HISS gives LaScAsTe [R3m] a volume of 27 Å³/atom.
DFT-r2SCAN predicts that Nb<sub>2</sub>WVC<sub>4</sub> [Cm] has a volume of 11 Å³/atom.
DFT-r2SCAN predicts that Sn3Si7 [I-4m2] (at 0.5 GPa) has a volume of 24 Å³/atom.
DFT-PBEsol predicts that Heusler YCu<sub>2</sub>In has a volume of 17 Å³/atom. As measured, it has a volume of 17.98 Å³/atom (diffraction).